First-principles data

formula  space group  case  method  remark  volume [A^3/atom]  measured
YLa3O6  Cm  -  DFT (PBEsol)  -  15.3  -
SnInScSrO6  R3  -  DFT (PBEsol)  -  13.2  -
magnesium boron nitride (Mg3BN3)  P4/mmm  -  HSE06 hybrid DFT  -  10.6  Mg3BN3 (P63/mmc): volume 12.46 Å³/atom (diffraction)
AlIrOsHf  F-43m  -  DFT (PBEsol)  -  15.2  -
Zn5MgS2Se2Te2  C2  -  r2SCAN meta-GGA  -  24.0  -
CuNi3Fe2  P4/mmm  -  r2SCAN meta-GGA  -  11.1  -
Sn7Ge  I-42m  -  r2SCAN meta-GGA  -  26.5  -
Ni7Fe  Fm-3m  -  HSE06 hybrid DFT  doubtful: the cell isn't fully relaxed  11.1  -
MnMgO3  R-3  -  SevenNet-l3i5 (machine-learned potential)  not the ground state  10.1  -
Rh2O3(II)-type gallium oxide  -  +1% [001] uniaxial strain  HSE06 hybrid DFT  -  9.4  unstrained Ga2O3 (C2/m): volume 10.44 Å³/atom (273 K, diffraction)
In4Pt  Pm-3m  -  SOGGA  -  26.9  -
CrVO4-type indium phosphate  Cmcm  -  DFT (PBEsol)  -  12.2  volume 11.75 Å³/atom (diffraction)
BaCuO2  Cmmm  -  HSE12  -  15.0  -
kesterite ZnAg2SiS4  -  +1.6% [110] uniaxial strain  r2SCAN+D3(BJ)-ATM  -  20.6  -
InTlCaCl4  Cm  -  r2SCAN meta-GGA  -  30.8  -
EuSn2  P-3m1  -  r2SCAN meta-GGA  doubtful: it relaxed to a cell whose proportions differ from the given one's by over 8%  31.4  -
BaScGeF  P4/nmm  +1% biaxial strain in the (110) plane  WC  -  25.0  -
HfAl2SrO6  R3  -  DFT (PBEsol)  -  10.5  -
Li2K2SSe  P4mm  -  r2SCAN meta-GGA  -  22.9  -
InGaBr6  C2  -  optB88-vdW  -  30.3  -
AlPdIrZr  F-43m  -  DFT-LDA  -  15.6  -
MgSiPAs  I212121  -  r2SCAN+D3(BJ)  -  21.7  -
Ga2Pt3NiCa4  Cm  -  DFT (PBEsol)  -  20.2  -
CsAgPbF6  P312  -  r2SCAN meta-GGA  -  22.5  -